DFT results

tetragonal SnAg2ZnTe4 (I-42m) by HSE06 -> mean atomic volume 32.4 Å³/atom
trigonal ZnHg2MgTe4 (P3m1) by GGA-PBEsol -> mean atomic volume 32.5 Å³/atom
tetragonal In2Pt2Ba (I4/mmm) by AM05 -> mean atomic volume 23.7 Å³/atom
tetragonal Ga2Ni2Sc (I4/mmm) by SevenNet-0 (machine-learned potential) -> mean atomic volume 15.3 Å³/atom
Ti2N2O (I4/mmm) by PET-OMAD-S (machine-learned potential) -> mean atomic volume 13.9 Å³/atom
zinc monoselenide (ZnSe), -3% [001] uniaxial strain by Stillinger-Weber (force field) -> mean atomic volume 22.5 Å³/atom [expt.: unstrained ZnSe (F-43m): volume = 22.76 Å³/atom (diffraction)]
orthorhombic Cd3Sn2SSe4 (Imm2) by r²SCAN -> mean atomic volume 31.6 Å³/atom
2H-CuAlO2 (P63/mmc), -1.2% biaxial strain in the (11-20) plane by r²SCAN -> mean atomic volume 9.7 Å³/atom [expt.: unstrained CuAlO2 (P63/mmc): volume = 9.99 Å³/atom (diffraction)]
BaSrBi10 (C2/m) by PET-OMat-S (machine-learned potential) (remark: doubtful: it relaxed to a cell whose proportions differ from the given one's by over 8%) -> mean atomic volume 34.6 Å³/atom
monoclinic In2ZnTe2Se2 (C2) by SevenNet-0 (machine-learned potential) -> mean atomic volume 31.9 Å³/atom
tetragonal Zn2Pt3Mo (P4/mmm) by r²SCAN -> mean atomic volume 14.5 Å³/atom
trigonal SnAgRbCl6 (P312) by LDA -> mean atomic volume 29.3 Å³/atom
orthorhombic ordered Pd2Si0.5Ge0.5 (Imma) by r2SCAN+SOC -> mean atomic volume 15.0 Å³/atom
tetragonal ErNaO2 (I41/amd) by r²SCAN -> mean atomic volume 13.3 Å³/atom [expt.: ErNaO2 (C2/c): volume = 13.46 Å³/atom (diffraction)]
TiCr2Mn (F-43m) by MACE-MPA-0 (machine-learned potential) -> mean atomic volume 12.6 Å³/atom
tetragonal ZnFe6Si (P4/mmm) by GGA-PBEsol -> mean atomic volume 11.0 Å³/atom
α-elemental tin, -0.8% [001] uniaxial strain by GFN1-xTB (tight binding) -> mean atomic volume 34.4 Å³/atom [expt.: unstrained Sn (Fd-3m): volume = 34.19 Å³/atom (diffraction)]
monoclinic LuY3B4 (Cm), (001) in-plane biaxial strain of -0.8% by GGA-PBEsol -> mean atomic volume 17.2 Å³/atom
orthorhombic NiTaB4 (Cmmm) by r²SCAN -> mean atomic volume 8.4 Å³/atom
tetragonal In2GeO (I-42d) by MACE-MPA-0 (machine-learned potential) -> mean atomic volume 22.3 Å³/atom
AgCuCdSnSeS3 (P1), -3% biaxial strain in the (010) plane by r2SCAN+D3(BJ)-ATM -> mean atomic volume 22.7 Å³/atom
rhombohedral HfZnO3 (R3c) by B1WC -> mean atomic volume 11.3 Å³/atom
monoclinic BiInSb2Se2Te4 (Pm) by BEEF-vdW -> mean atomic volume 33.3 Å³/atom
C15 Rh2Ca by HSEsol -> mean atomic volume 17.0 Å³/atom
hexagonal germanium(IV) selenide (GeSe2) (P63mc), (0001) in-plane biaxial strain of -4.5% by LDA -> mean atomic volume 20.6 Å³/atom
hexagonal LaSH (P-6m2) by LDA -> mean atomic volume 17.3 Å³/atom
tetragonal RuRbKO2Cl4 (I-4m2) by GGA-PBEsol -> mean atomic volume 24.4 Å³/atom
tetragonal Ga4Mg4PN3 (I4mm) by BEEF-vdW -> mean atomic volume 15.1 Å³/atom
hcp Ar (P63/mmc), at 4 GPa by r2SCAN+D3(BJ) -> mean atomic volume 26.0 Å³/atom
monoclinic BiYO4 (P2/c) by r²SCAN -> mean atomic volume 13.1 Å³/atom
orthorhombic Al2Ga2N3As (Cmm2) by MACE-MPA-0 (machine-learned potential) -> mean atomic volume 13.6 Å³/atom
cubic PtRhGe (F-43m) by r²SCAN -> mean atomic volume 15.9 Å³/atom